DFT results

When monoclinic Ti8CN3 in C2/m is calculated with r²SCAN, the atomic volume is 12.6 Å^3/atom.
We ran r²SCAN on the (10-14) surface plane of rhombohedral LiVO3 (lithium metavanadate) in R-3 and found that its E_surf is 0.45 J m-2.
We ran HSE06 on orthorhombic Bi3GaO6 in Cmc2_1 and found that its ε_∞ is 4.94, its lowest optical phonon frequency at Γ is -74 cm⁻¹ and its highest Γ-point phonon frequency including LO–TO splitting is 711 cm⁻¹.
We ran G0W0 with spin-orbit coupling on hexagonal NaSrAs in P-62m and found that its calculated VBM–CBM gap is 1.90 eV.
When hexagonal Y7Pt3 in P6_3mc is calculated with r²SCAN, the formation energy per atom is -0.89 eV per atom.
We ran r2SCAN, of the electrons alone, at long wavelengths on rhombohedral La2CoGaO6 in R-3 and found that its birefringence δ is 0.049 and its refractive index is 2.405.
We ran r2SCAN, from the optical spectrum on tetragonal ScAgIn2 in P4/mmm and found that its plasma frequency of the Drude term is 5.75 eV.
We ran r2SCAN+rVV10 on the (010) surface of InAsS3 in Cmc21 and found that its E_surf is 0.14 J m-2.
We ran HSE06 on cubic Na3TaO4 (sodium orthotantalate) in P-43n and found that its total magnetic moment per atom is 0.00 μB per atom.
When the (105) surface plane of tetragonal ZrVO4 in I4_1/a is calculated with r²SCAN, the E_surf is 1.22 J m-2.
When ZnBeGe2N4 in I-4 is calculated with r2SCAN+rVV10, the calculated E_g (direct) is 2.91 eV.
As measured, CaMnO3 (Pnma) has an ordered moment of 2.7 μB (perovskite, for Mn, 97% of Mn as Mn4+). We ran r2SCAN+U+rVV10 on perovskite calcium manganate in Pnma and found that its maximum local magnetic moment is 2.53 Bohr magnetons, its μ_0M is 0.00 T and its FM stabilisation energy against the most favourable competing order is -22 meV per magnetic atom.
When Tl2Re3S6 in C2/c is calculated with r2SCAN+rVV10, the calculated VBM–CBM gap is 1.38 eV.
When orthorhombic GdMg2Cu in Cmcm is calculated with r2SCAN, with independent particles, the extinction coefficient k of the film at 365 nm is 2.25 and the film refractive index at 365 nm is 1.33.
When cubic CaFe3Ti4O12 in Im-3 is calculated with HSE06, on the structure from r2SCAN+U, the optical dielectric constant ε_∞ calculated with HSE06 is 5.78.
When orthorhombic CsHgBi3 in Cmcm is calculated with r2SCAN+rVV10, the total magnetic moment per atom is 0.00 μB per atom.
We ran HSE06 on orthorhombic Sr3P4 in Fdd2 and found that its formation energy per atom is -1.06 eV per atom.
We ran r²SCAN on the (11-22) surface plane of hexagonal Sc5MgIn3 in P6_3/mcm and found that its E_surf is 1.27 J m-2.
We ran HSE06 on tetragonal NdBi2O4Cl in P4/mmm (remark: 4f levels left out) and found that its calculated E_g (direct) is 2.70 eV.
When Pb4ZrTi3O12 in I4mm is calculated with r2SCANh, the total magnetic moment per atom is 0.00 μB per atom.
When rhombohedral Ti2In2N in R-3m is calculated with r2SCAN, with independent particles, the extinction coefficient k of the film at 193 nm is 2.04, the film refractive index at 193 nm is 1.19 and the thickness needed to block 193 nm light to OD 3 is 54 nm.
We ran r²SCAN on the (211) surface plane of cubic Hf2TcAl in Fm-3m and found that its E_surf is 2.17 J m-2.
We ran r2SCAN+rVV10 on orthorhombic HfAsTe in Immm and found that its total magnetic moment per atom is 0.00 μB per atom.
We ran r²SCAN on tetragonal CrTi4N5 in I4/mmm and found that its atomic volume is 9.4 Å^3/atom.
We ran r2SCAN+rVV10 on rhombohedral CaAl2S4 (calcium thioaluminate) in R-3m and found that its total magnetic moment per atom is 0.00 μB per atom.
When cubic WSi in P2_13 is calculated with r²SCAN, the bulk modulus is 249 GPa.
We ran r²SCAN on tetragonal SrTe2 in I4/mcm and found that its highest principal lattice thermal conductivity (LTC) at room temperature from an r2SCAN phonon BTE calculation is 1.78 W/m·K and its r2SCAN isotope effect P = (κ_pure − κ_nat)/κ_nat on the lattice thermal conductivity at room temperature is 1.0 %.
When orthorhombic Zn2TaN3 in Cmc2_1 (temperature: 300) is calculated with Boltzmann equation in PET-MAD, on a structure that the potential relaxed and DFT didn't, the fractional contribution of the wave-like channel to κ_ph at room temperature from the BTE using a machine-learning potential (MLP) is 0.66 %, the 4ph share of the total scattering rate of heat-carrying phonons at room temperature (phonon BTE with an ML potential) is 5.7 %, the MLIP-BTE mean free path Λ_50 at 50% thermal conductivity accumulation at room temperature is 151.3 nm, the a-axis lattice thermal conductivity at room temperature (BTE, machine-learned potential) is 25.98 W/m·K, the phononic thermal conductivity κ_ph parallel to the crystallographic b axis at room temperature from the BTE with a machine learning potential (MLP) is 29.22 W/m·K and the lattice thermal conductivity κ_L in the c direction at room temperature from the phonon BTE with a machine learning interatomic potential is 31.25 W/m·K.
When monoclinic Mg2Sn2As3P in C2 is calculated with r2SCAN+rVV10, the atomic volume is 26.7 Å^3/atom.
Measurements on CaAgVO4 (Pnma) find a volume of 13.83 Å³/atom (diffraction). We ran r²SCAN on orthorhombic CaAgVO4 in Pnma and found that its atomic volume is 13.8 Å^3/atom.
We ran r²SCAN on the (010) surface plane of orthorhombic Ca3CdO4 in Imm2 and found that its E_surf is 0.69 J m-2.
Experiment gives LaVO4 (P21/c) a volume of 13.90 Å³/atom (293 K, diffraction). We ran HSE06 on tetragonal LaVO4 in I41/amd and found that its atomic volume is 15.1 Å^3/atom.